DFT results

compound  symmetry  system  theory  volume [Å³/atom]  experiment
cubic LaH₂  -  -  PBE  15  volume 15.17 Å³/atom (diffraction)
rhombohedral TaWMoC₂  R3m  -  PET-OMat-S (machine-learned potential)  12  -
hexagonal LaZn₅  P6/mmm  -  r²SCAN  18  volume 18.36 Å³/atom (296 K, diffraction)
zinc blende ZnSe  F4̄3m  (001)-plane biaxial strain: -0.8%  Stillinger-Weber (force field)  23  unstrained ZnSe (F-43m): volume 22.55 Å³/atom (diffraction)
rock salt LiF  -  +0.5% strain applied along the [001] axis  r²SCAN  8  unstrained LiF (Fm-3m): volume 8.17 Å³/atom (diffraction)
wurtzite AlN  P6₃mc  (0001)-plane biaxial strain: +1%  LDA  10  unstrained AlN (P63mc): volume 10.43 Å³/atom (diffraction)
tetragonal Cd₂BeSeTe₂  I4̄m2  -  PET-OMat-S (machine-learned potential)  29  -
Pt2Si3  P-3m1  -  PBEsol  16  -